{"compound": "NbP", "space_group": "I41md", "system": "(110) surface, 7.0 Å film", "method": "LDA", "work function Φ [eV]": 4.2}
{"compound": "cobalt(II) iodide", "system": "sheet", "method": "optB86b-vdW", "work function Φ [eV]": 5.6}
{"compound": "rutile vanadium dioxide(001)", "space_group": "P42/mnm", "system": "t_film = 5.4 Å", "method": "PBEsol", "work function Φ [eV]": 5.0, "measured": "VO2 (P21/c): work function = 4.81 eV"}
{"compound": "CsMn2P2", "space_group": "I4/mmm", "system": "(101) surface, 7.4 Å film", "method": "PBE", "work function Φ [eV]": 3.6}
{"compound": "PdNi", "space_group": "R-3m", "system": "(11-20) surface, 5.3 Å film", "method": "PBE", "work function Φ [eV]": 4.4}
{"compound": "TaAs", "space_group": "I41md", "system": "(100) surface, 8.6 Å film", "method": "PBEsol", "work function Φ [eV]": 4.8}
{"compound": "Ti3Co2NiSi3(110)", "space_group": "Amm2", "system": "t_film = 6.9 Å", "method": "PBE", "work function Φ [eV]": 4.2}
{"compound": "germanium telluride", "system": "(100) film, approx. thickness 12 Å, Cd instead of the outermost Ge", "method": "LDA", "work function Φ [eV]": 4.9}
{"compound": "fluorite-type PtSn2(111)", "space_group": "Fm-3m", "system": "t_film = 7.6 Å", "method": "PBE", "work function Φ [eV]": 4.2}
{"compound": "CoFe", "system": "(010) film, approx. thickness: 10 Å, orientation: {110} (parent cubic basis), substitution: Ru for outermost Fe", "method": "PBEsol", "work function Φ [eV]": 5.2}
{"compound": "thorium diantimonide", "system": "(100) film, approx. thickness 9 Å, P instead of the outermost Sb", "method": "LDA", "work function Φ [eV]": 4.7}
{"compound": "La2Ni2In", "space_group": "P4/mbm", "system": "(100) surface, 3.8 Å film", "method": "r2SCAN", "remark": "doubtful", "work function Φ [eV]": 2.4}
{"compound": "alpha-titanium(0001)", "space_group": "P63/mmc", "system": "t_film = 4.6 Å", "method": "r2SCAN", "work function Φ [eV]": 4.3, "measured": "work function = 4.45 eV ((0001) face)"}
{"compound": "vanadium disulfide", "space_group": "P-3m1", "system": "sheet, thickness of 5 layers", "method": "LDA", "work function Φ [eV]": 5.8}
{"compound": "CsMnP(100)", "space_group": "P4/nmm", "system": "t_film = 9.5 Å", "method": "PBEsol", "work function Φ [eV]": 2.2}
{"compound": "In4AlP2As3", "space_group": "C2", "system": "(100) surface, 4.7 Å film", "method": "PBEsol", "work function Φ [eV]": 4.3}
{"compound": "ZnSiAsBi(11-20)", "space_group": "R3m", "system": "t_film = 6.2 Å", "method": "vdW-DF-C09", "work function Φ [eV]": 4.7}
{"compound": "TiHfCN(110)", "space_group": "P4/mmm", "system": "t_film = 8.9 Å", "method": "PBEsol", "work function Φ [eV]": 3.0}
{"compound": "Ni3Ti-type HfPd3(0001)", "system": "t_film = 16.3 Å", "method": "PBE", "work function Φ [eV]": 4.8}
{"compound": "MoPt2-type VPt2(010)", "system": "t_film = 7.6 Å", "method": "r2SCAN", "work function Φ [eV]": 4.8}
{"compound": "In6Al", "space_group": "C2/m", "system": "(100) surface, 11.7 Å film", "method": "PBE", "work function Φ [eV]": 3.9}
{"compound": "TaSiAs", "space_group": "P4/nmm", "system": "(100) surface, 3.5 Å film", "method": "LDA", "work function Φ [eV]": 5.0}
{"compound": "Ni2GeSi(010)", "space_group": "Pmc21", "system": "t_film = 11.2 Å", "method": "PBEsol", "work function Φ [eV]": 4.5}
{"compound": "PtCu6", "space_group": "C2/m", "system": "(100) surface, 4.3 Å film", "method": "PBE", "work function Φ [eV]": 4.7}